Zn8P2SeS3Br2 (P1) was studied in DFT-HSE06, where its calculated band gap equals 2.74 eV.
Within r²SCAN+rVV10, the (010) surface of ordered Mg₀.₂₅Cd₀.₅Zn₀.₂₅GeN₂ (Pc) is found to have a semilocal electron affinity χ = E_vac − EC of 3.74 eV and an ionisation energy I at the semilocal level of 5.91 eV.
Within r²SCAN+rVV10, AgCuMgSiTe₄ (Pc) is found to have a formation energy of -0.31 eV atom⁻¹.
Within r²SCAN+rVV10, Ho₂SeS₂ (C2/c) (remark: 4f levels left out) is found to have a calculated band gap of 2.56 eV.
Measurements on GaS (P63/mmc) find a band gap of 2.5 eV. beta-gallium monosulfide (P6₃/mmc) was studied in DFT-HSE06, where its calculated band gap equals 2.33 eV.
Experimentally, SrGe4O9 (P321) has a volume of 12.60 Å³/atom (293 K, diffraction). Within DFT-r2SCAN, SrGe4O9 (P321) is found to have a cell volume per atom of 12.8 Å³/atom.
Neutral V_O in Ba₃PbO₅ (P4/ncc) (at the O-rich extreme) was studied in r²SCAN+rVV10, where its defect formation enthalpy ΔHf equals 1.50 eV.
Within DFT-r2SCAN, MgNiIr (Cmcm) is found to have a shear modulus G of 71 GPa and a modulus of elasticity of 186 GPa.
Within DFT-r2SCAN, the (013) surface of Pd₂IrTe₃ (Pnma) is found to have a surface energy of 0.51 J m⁻².
Within DFT-r2SCAN, LaAcO₂ (R3̄m) is found to have a formation energy of -2.92 eV atom⁻¹.
Within PBE0, CaMnSiO₅ (C2/c) is found to have a calculated minimum direct band gap of 4.24 eV, a calculated density of 3.90 g/cm³ and an energy above the convex hull of competing phases of 22 meV per atom.
Within HSE06+D3, Mg4CdTe5 (I-4m2) is found to have a formation energy of -0.87 eV atom⁻¹.
Within DFT-r2SCAN, Tm2Ge2O7 (Fd-3m) is found to have a calculated density of 8.36 g/cm³.
The (121) surface of GaIrV₂O₈ (Pnnm) was studied in r²SCAN+U, where its H₂O adsorption energy (ΔE_ads) at a cationic metal or metalloid center equals -1.54 eV, its NH₃ adsorption energy (ΔE_ads) at a cationic metal or metalloid center equals -2.37 eV and its H₂O adsorption energy minus NH₃ adsorption energy on a metal/metalloid cation equals 0.84 eV.
Within BEEF-vdW, on RPBE's structures, the (0001) surface of Cu5Si (P-62m) is found to have an adsorption energy ΔE_H calculated with the BEEF-vdW functional of -0.17 eV, an adsorption energy ΔE_O calculated with the BEEF-vdW functional of 0.06 eV and a BEEF-vdW adsorption energy difference (H minus O) of -0.23 eV.
Ce3ON3 (I-43m) was studied in DFT-r2SCAN, where its cell volume per atom equals 18.7 Å³/atom.
Li₂MgTi₃O₈ (P2₁3) was studied in DFT-r2SCAN, where its bulk modulus equals 125 GPa.
In the lab, BaTe (Fm-3m) shows a density of 5.13 g/cm³ (298 K). Within PBE0, B1 barium monotelluride is found to have a calculated minimum direct band gap of 3.40 eV and a calculated density of 5.03 g/cm³.
The (122) surface of SrLa₈Zr₇N₁₆ (P1̄) was studied in DFT-r2SCAN, where its WF equals 1.54 eV.
Within DFT-r2SCAN, GaVO₄ (gallium orthovanadate) (I4̄) is found to have a calculated density of 2.64 g/cm³, an energy above the convex hull of competing phases of 40 meV per atom and a cohesive energy of 5.41 eV atom⁻¹.
Within r²SCAN+rVV10, Ta₁₂V₄InSe₇ (P4mm) is found to have a magnetization M of 0.00 μB/atom.
The (310) surface of MoF₃ (molybdenum(III) fluoride) (Pm3̄m) was studied in HSE06, as a correction to r²SCAN+U+rVV10 (remark: the crystal distorts in a learned potential), where its ionisation energy calculated with HSE06 equals 7.54 eV and its E_vac − E_CBM (HSE06, most stable face) equals 3.46 eV.
Ca3Al4O9 (Cmm2) was studied in DFT-HSE06, where its calculated band gap equals 5.66 eV.
Pd3Cl8 (R-3m) was studied in DFT-r2SCAN, where its magnetization M equals 0.00 μB/atom.